Calculated properties

MS-PBEl gives monoclinic Y4AsP2Se [P2/m] a N(E) within ~0.2 eV of E_F of 0.209 states/eV per atom.
Measurements on unstrained CdSiP2 (chalcopyrite, I-42d) find a smallest direct gap of 2.71 eV (90 K, thermoreflectance). r2SCAN meta-GGA gives CdSiP2 [I-42d] (+1.5% biaxial strain in the (001) plane, other dimensions held) a theoretical minimum direct band gap of 1.594 eV.
As measured, C12H6Se6 (C2/c) at ambient pressure has a volume of 16.01 Å³/atom (295 K, diffraction). DFT-LDA gives C12H6Se6 [C2/c] (at 4 GPa) a cell volume per atom of 11.8 Å^3/atom.
BLYP predicts that cubic CrCu3 [Pm-3m] (remark: not the ground state) has a net magnetization of 1.05 Bohr magnetons per atom.
DFT (PBEsol) gives tetragonal NaLi2MoO4 [P-42c] (remark: doubtful: the gap is so narrow that the bands may be inverted) a hole effective mass (harmonic mean over directions) of 2.100 m₀.
MS-B86bl gives orthorhombic NbWMo4 [Cmmm] a N(E) within ~0.2 eV of E_F of 0.487 states/eV per atom.
DFT (PBEsol) gives orthorhombic NiIn5 [Pmma] a formation energy per atom of -0.06 eV/atom.
DFT (PBEsol) gives rhombohedral In4B3N6P [R3m] a cell volume per atom of 12.2 Å^3/atom.
MACE-MPA-0 (machine-learned potential) predicts that SrNiMnGe2 [I-4m2] (-1% biaxial strain in the (110) plane) has a cell volume per atom of 18.5 Å^3/atom.
DD-r²SCANH gives tetragonal RbMgAs [P4/nmm] a theoretical minimum direct band gap of 2.272 eV.
rVV10 gives triclinic Hf4NbMoSe6Te6 [P1] a N(E) within ~0.4 eV of E_F of 0.419 states/eV per atom, a near-E_F spin polarization of 0.67 % and a largest on-site spin moment of 0.575 μB.
TASK gives MgAg2SnSe4 [I-42m] a conduction-band effective mass of 0.19 m₀.